Calculated properties

When Y substituting for Ba in Ba4Ca5 (space group I4/mmm) (1 in 12) is calculated with DFT-PBEsol, the ΔE_sub is 0.68 eV.

When a substitutional Y impurity at the Sr site (YSr) in Sr2PtNSb (space group P4/mmm) (1 out of 12) is calculated with PET-MAD-S 1.6 (machine-learned potential), the ΔE_sub is -0.26 eV.

When HfTi4C2N3 (space group R3m) is calculated with DFT-HSE06, the average DOS within approximately ±0.4 eV of the Fermi level is 0.268 states/eV per atom.

We ran HSE06+D3(BJ) on a substitutional Co impurity at the Se site (CoSe) in 2H beta-GaSe (1 out of 16) (remark: doubtful: the moment doesn't fit the electron count, so bands are partly filled on this k-mesh) and found that its calculated widest gap in the density of states around EF is 0.539 eV, its calculated ε(lowest unoccupied) − ε(highest occupied) is 0.000 eV, its cell spin magnetic moment is 1.5 μB and its maximum local spin moment is 1.909 μB. In the lab, undoped GaSe (P63/mmc) shows a band gap of 2.0 eV.

When Sr2PdAuZn2 (space group Pmc2_1) is calculated with PET-OMat-S (machine-learned potential), the bulk elastic modulus is 49 GPa.

We ran DFT-HSE06 on NaAsS2 (space group C2/c) and found that its closest atom–atom distance is 2.241 Å.

When the (100) surface of WRh2Cu (space group I4/mmm) (5.8 Å film) is calculated with WC, the average DOS within approximately ±0.2 eV of the Fermi level is 1.087 states/eV per atom.

When ordered Ge2.5Si4.5C (space group Pm) is calculated with DFT (LDA), the calculated ε(lowest unoccupied) − ε(highest occupied) is 0.000 eV.

When the (10-10) surface of Hf3IrAu2Al3 (space group P-62m) (11.6 Å slab) is calculated with HISS, the calculated E_gap is 0.00 eV.

We ran DFT-HSE06 on ZrPdAg (space group P63/mmc) and found that its average DOS within approximately ±0.4 eV of the Fermi level is 0.587 states/eV per atom.

When a two-dimensional crystal of SiTe (space group C2) (number of layers: 1) is calculated with rVV10, the EA is 3.96 eV.

We ran DFT-PBEsol on a substitutional Zr impurity at the La site (ZrLa) (site 3 of 3) in BaLa5Sb6 (space group C2/m) (1 out of 15) and found that its average DOS within approximately ±0.4 eV of the Fermi level is 0.431 states/eV per atom.

We ran DFT-r2SCAN on La5Ru3Ga2 (space group I213) and found that its a-axis length is 9.898 Å.

When a substitutional In impurity at the Sn site (InSn) (next to 4 Ge) in ordered Sn0.3125Ge0.4375Si0.25 (space group P3m1) (1 out of 15) is calculated with DFT (LDA), the calculated ε(lowest unoccupied) − ε(highest occupied) is 0.000 eV.

We ran DFT-HSE06 on a (10-10) film of Sc3Pt2 (about 12 Å thick, with Ni for the outermost Pt) and found that its calculated E_gap is 0.00 eV.

When a substitutional Ni impurity at the Co site (NiCo) in LaCoC2 (space group Amm2) (1 out of 8) is calculated with DFT-r2SCAN, the a-axis length is 3.925 Å, the cell length b is 4.535 Å, the lattice constant c is 6.128 Å, the doped-site bond distance d_avg, averaged over the 4 nearest neighbours is 2.011 Å and the relative change in volume per atom is 0.185 %.

We ran DFT-HSE06 on the (11-20) surface of TlNiGaF6 (space group P312) (7.8 Å slab) and found that its maximum local spin moment is 1.800 μB.

We ran DFT (LDA) on a substitutional Ni impurity at the Sb site (NiSb) (next to 3 Se and 3 Te) in Sb2Se2Te (space group R3m) (1 out of 14) (remark: doubtful: the moment doesn't fit the electron count, so bands are partly filled on this k-mesh) and found that its cell spin magnetic moment is 0.756 μB and its maximum local spin moment is 0.406 μB.

When TiMo2Se6 (space group P3m1) is calculated with r2SCAN+rVV10, the a-axis length is 3.364 Å and the lattice constant c is 19.34 Å.

When ordered W0.4Mo0.6Se2 (space group Cm) is calculated with r2SCAN+D3(BJ), the average interlayer distance d is 6.512 Å.

When a neutral missing O atom (VO) (site 3 of 4) in Ba3ZrTa2O9 (space group P4/mmm) (30-atom simulation cell) is calculated with DFT-PBEsol, the average DOS within approximately ±0.4 eV of the Fermi level is 0.281 states/eV per atom.

When the (010) surface of Ni5Si (space group Cmmm) (10.2 Å film) is calculated with DFT-HSE06 (remark: doubtful: it includes the strain energy of another functional's geometry), the specific surface energy is 2.44 J/m².

When Fe5Si (space group P4/mmm) is calculated with DFT-PBEsol (remark: doubtful: it relaxed to a cell whose proportions differ from the given one's by over 8%), the average DOS within approximately ±0.2 eV of the Fermi level is 1.042 states/eV per atom, the degree of spin polarisation around EF is 41.51 % and the maximum local spin moment is 2.376 μB.

We ran HSE03 on the (10-10) surface of CaNi2 (space group P6_3/mmc) (4.3 Å slab) (remark: doubtful: it includes the strain energy of another functional's geometry) and found that its specific surface energy is 0.52 J/m².

When AsNbO4 (space group P-1) is calculated with rVV10, the polycrystalline shear modulus in the Voigt-Reuss-Hill approximation is 34.83 GPa, the polycrystalline Young's modulus (Hill) is 85.91 GPa and the ν (Hill average) is 0.233.

We ran DFT-PBEsol on a thin (100)-oriented layer of Pd5Au7 (~13 Å slab cut parallel to {10-12} of the hexagonal parent structure, with Ni occupying the outermost Au sites) and found that its average DOS within approximately ±0.2 eV of the Fermi level is 0.989 states/eV per atom, its degree of spin polarisation around EF is -39.68 % and its maximum local spin moment is 0.818 μB.

When a neutral missing Nb atom (VNb) (site 3 of 3) in TiNb5Mo6 (space group Immm) (24-atom simulation cell) is calculated with r2SCAN+SOC, the average DOS within approximately ±0.4 eV of the Fermi level is 0.934 states/eV per atom.

We ran DFT-HSE06 on the (001) surface of Zr2N (space group I4_1/amd) (9.5 Å slab) (remark: doubtful: it includes the strain energy of another functional's geometry) and found that its specific surface energy is 1.88 J/m².

When the (100) surface of CaZn2AlSi (space group I-4m2) (10.0 Å slab) is calculated with TASK, the average DOS within approximately ±0.2 eV of the Fermi level is 0.264 states/eV per atom.

We ran DFT-PBEsol on ordered K1.5Na1.5Bi (space group P3m1) and found that its bulk elastic modulus is 14 GPa.

When a neutral Te vacancy (next to 1 S, 3 Sb and 2 Te) in InSb3S2Te4 (space group P1) (30-atom cell, from the pure elements) is calculated with optB86b-vdW (remark: doubtful: it includes the strain energy of another functional's geometry), the defect formation energy is 1.27 eV.

When the (100) surface of Ag2CdSiTe4 (space group I-42m) (12.5 Å slab) is calculated with MS-PBEl, the EA is 4.30 eV.